Crystal, Space group, Case, Theory, Atomic volume [Å³/atom], experiment
GaAlP2, "P3m1, #156", -, GFN1-xTB (tight binding), 22, -
TlInS2-III, -, -, WC, 24, volume = 23.63 Å³/atom (diffraction)
CeLaSb2Te2, "P4mm, #99", -0.5% uniaxial strain along [100], PET-OMat-S (machine-learned potential), 31, -
GaAlN2, "Pmn2_1, #31", +1.6% biaxial strain in the (001) plane, SevenNet-0+D3(BJ) (machine-learned potential), 11, -